DFT results

Q: What does DFT (PBEsol) give for rhombohedral Cd$_{2}$HgZn$_{2}$Se$_{5}$ (space group R3m, rhombohedral)?
A: The VRH shear modulus G is 18.28 GPa, the Hill-averaged Young's modulus is 49.39 GPa, the single-crystal elastic constant C11 is 77.96 GPa, the single-crystal elastic constant C12 is 43.58 GPa, the single-crystal elastic constant C13 is 38.55 GPa and the single-crystal elastic constant C33 is 100.2 GPa.

Q: What does r2SCAN meta-GGA give for cubic YTiIrZn (space group F$\bar{4}$3m, cubic) (on the lattice of YScIrZn)?
A: The density of states within about 0.2 eV of the Fermi energy is 0.681 states/eV per atom, the Fermi-surface average of v$_{F}$ is 2.769 10⁵ m/s, the Drude ħω_p (rms average over x, y and z) is 2.759 eV and the directionally averaged resistivity–mean free path product is 20.66 10⁻¹⁶ Ω m².

Q: What does MS2 give for tetragonal Al$_{4}$NPAs$_{2}$ (space group P$\bar{4}$2m, tetragonal) (+2% biaxial strain in the (001) plane)?
A: The total energy per atom referenced to zero strain is 6.889 meV/atom and the avg. in-plane stress (+ = tension) is 2.855 GPa.

Q: What does DFT (PBEsol) give for tetragonal In$_{2}$BiSb (space group P$\bar{4}$m2, tetragonal)?
A: The highest Γ-point phonon frequency of the simulation cell is 164.9 1/cm and the ΔE$_{mix}$ vs. F$\bar{4}$3m InSb and F$\bar{4}$3m InBi is 4.797 meV/atom.

Q: What does r2SCAN+D3(BJ)-ATM give for tetragonal LiAgSc$_{2}$S$_{4}$ (space group I$\bar{4}$, tetragonal)?
A: The E$_{form}$ is -1.62 eV/atom.

As measured, YAlSi (Cmcm) has a volume of 19.57 Å³/atom (diffraction).
Task: estimate the SevenNet-l3i5 (machine-learned potential) result for tetragonal YAlSi (space group I4$_{1}$md, tetragonal).
Answer: atomic volume 20.3 Å^3/atom

Task: estimate the HSE06 hybrid DFT result for RbMgAs3O6 (space group R3).
Answer: calculated minimum direct band gap 4.998 eV

Task: estimate the DFT (PBEsol) result for Mg4GeSe5 (space group I4/m).
Answer: bulk modulus K 65 GPa

Q: What does DFT (PBEsol) give for orthorhombic HfZrAu$_{2}$Al$_{2}$ (space group Amm2, orthorhombic) (remark: doubtful: it relaxed to a cell whose proportions differ from the given one's by over 8%)?
A: The density of states within about 0.4 eV of the Fermi energy is 0.397 states/eV per atom, the highest Γ-point phonon frequency of the simulation cell is 363.6 1/cm and the ΔE$_{mix}$ vs. P$\bar{6}$m2 ZrAuAl and P$\bar{6}$m2 HfAuAl is -8.330 meV/atom.

Task: estimate the r2SCAN meta-GGA result for Cu2SnSiO6 (space group Pmm2) (remark: not the ground state; doubtful: it relaxed to a cell whose proportions differ from the given one's by over 8%).
Answer: calculated energy band gap 0.93 eV

Q: What does r2SCAN meta-GGA give for orthorhombic Ba$_{2}$MgCd$_{3}$Ge$_{4}$ (space group C222, orthorhombic) (+1% biaxial strain in the (001) plane)?
A: The atomic volume is 25.2 Å^3/atom.

Q: What does DFT (PBEsol) give for tetragonal CdHgZn$_{2}$S$_{4}$ (space group I$\bar{4}$, tetragonal)?
A: The electron effective mass m* is 0.11 m_e.

Task: estimate the SevenNet-0 (machine-learned potential) result for tetragonal ZrGa$_{2}$Al$_{3}$ (space group P$\bar{4}$m2, tetragonal) (remark: doubtful: the cell is unstable against strain in DFT).
Answer: single-crystal elastic constant C11 108.2 GPa, single-crystal elastic constant C12 76.72 GPa, single-crystal elastic constant C13 56.53 GPa, single-crystal elastic constant C33 138.8 GPa and single-crystal elastic constant C44 -2.60 GPa

Q: What does DFT (PBEsol) give for orthorhombic Ru$_{3}$PdAl$_{4}$ (space group Pmmm, orthorhombic)?
A: The electron-phonon resistivity at 300 K is 10.4 micro-ohm cm.

Task: estimate the DFT-LDA result for Ba2Ca2BiTe2Br (space group I4/mmm).
Answer: directional harmonic mean hole mass ⟨1/m$_{h}$*⟩⁻¹ 0.299 m_e

Task: estimate the DFT (PBEsol) result for Y2GeO5 (space group Cmc21) (-1% biaxial strain in the (001) plane).
Answer: calculated minimum direct band gap 2.409 eV

Task: estimate the DFT (PBEsol) result for LiVO3 (space group Cm).
Answer: average Li-site bond length (4 nearest neighbors) 1.943 Å

Task: estimate the HISS result for orthorhombic BaTiMnAs$_{2}$O (space group Pmmm, orthorhombic).
Answer: calculated energy band gap 0.00 eV

Q: What does PET-MAD-S 1.6 (machine-learned potential) give for tetragonal Sr$_{2}$OPo (space group P4/nmm, tetragonal) (+3% shear strain between [001] and [110])?
A: The total energy per atom referenced to zero strain is 0.912 meV/atom and the τ$_{shear}$ is 0.385 GPa.

Task: estimate the HSE06 hybrid DFT result for rhombohedral NiCu$_{2}$In$_{4}$ (space group R$\bar{3}$m, rhombohedral).
Answer: density of states within about 0.2 eV of the Fermi energy 0.361 states/eV per atom

Task: estimate the r2SCAN+D3(BJ) result for SrMg2F6 (space group P-31m).
Answer: calculated minimum direct band gap 8.158 eV

Q: What does DFT (PBEsol) give for Ca3MgTe4 (space group Pm-3m)?
A: The bulk modulus K is 42 GPa.

Task: estimate the BEEF-vdW result for orthorhombic Na$_{2}$HgBi (space group Cmcm, orthorhombic) (remark: doubtful: it relaxed to a cell whose proportions differ from the given one's by over 8%).
Answer: atomic volume 30.8 Å^3/atom

Q: What does PBEsol+D3(BJ) give for rhombohedral Ca$_{2}$BiSbO$_{6}$ (space group R$\bar{3}$, rhombohedral)?
A: The E$_{form}$ is -2.24 eV/atom.